DFT results

With r²SCAN+rVV10, we obtain for InPdEr [#189] a bulk modulus of 104 GPa.
With r2SCAN, we obtain for a Beᵢ center in Y₂Ba₂O₅ [#12] (remark: may include the filling of a band) a binding energy of one added Be atom of -1.99 eV.
Calculations on B₆O [#166] with r²SCAN+rVV10 yield a net magnetic moment of 0.00 μB/atom.
With r2SCAN, we obtain for FeO2 [P42/mnm] a bulk modulus of 139 GPa.
With the study of a defect (r²SCAN, against HSE06's band edges), we obtain for a Coᵢ center in Ga₈SbAs₇ [#216] a defect's formation energy in mid-gap, under the growth that favours it of 1.83 eV and an interstitial's formation energy in mid-gap, from its element of 1.76 eV.
With r2SCAN, we obtain for TiZrN₂ [#166] a formation energy of -1.89 eV/atom.
With HSE06, we obtain for In₁₅RuAs₁₆ [#217] a computed band gap of 0.00 eV.
Calculations on V₂Te₂O₉ [#43] with r2SCAN yield a computed band gap of 2.52 eV. Experiment gives it a band gap of 2.0 eV (single crystal, absorption edge).